DFT results

## cubic MgV<sub>3</sub>N [No. 221]
DFT (PBEsol) results
atomic volume: 12.4 Å3/atom

## orthorhombic Au<sub>6</sub>In<sub>2</sub>SnSb [No. 25]
PET-OMat-S (machine-learned potential) results
atomic volume: 22.9 Å3/atom

## CuAl2O4 [Fd-3m], -0.5% uniaxial strain along [001]
DFT (r2SCAN) results
remark: doubtful: the cells may differ in a second way, such as a distortion that only some of them made, so their differences needn't come from the stated change
atomic volume: 9.5 Å3/atom
lab value: unstrained CuAl2O4 (Fd-3m): volume = 9.33 Å³/atom (diffraction)

## hexagonal Gd<sub>6</sub>CoTe<sub>2</sub> [No. 189], uniaxial [0001] strain of -3%
MACE-MPA-0 (machine-learned potential) results
atomic volume: 26.8 Å3/atom

## tetragonal Sr<sub>4</sub>Al<sub>5</sub>La [No. 123]
r2SCAN+rVV10 results
atomic volume: 29.8 Å3/atom

## orthorhombic Al<sub>2</sub>SSe<sub>2</sub> [No. 71]
DFT (PBEsol) results
atomic volume: 19.6 Å3/atom

## BiMnF6 [R-3]
DFT (r2SCAN) results
atomic volume: 15.2 Å3/atom

## Ag2AlGaO4 [R-3m]
r2SCAN+D3(BJ)-ATM results
atomic volume: 11.4 Å3/atom